## hexagonal perovskite RbNiCl3
r2SCAN+U results
maximum local spin magnetic moment μ_spin within a sphere: 1.67 Bohr magnetons
energy by which the best altermagnetic configuration is favored over the best non-altermagnetic one: -1.0 meV per magnetic atom
expt.: ordered moment = 1.2 μB (for Ni, neutron diffraction)

## BiCrO3 (space group P21/c)
r2SCAN+U results
maximum local spin magnetic moment μ_spin within a sphere: 2.36 Bohr magnetons
energy by which the best altermagnetic configuration is favored over the best non-altermagnetic one: -27 meV per magnetic atom
expt.: BiCrO3 (monoclinic distorted perovskite, C2/c): ordered moment = 2.55 μB (powder, for Cr, neutron diffraction)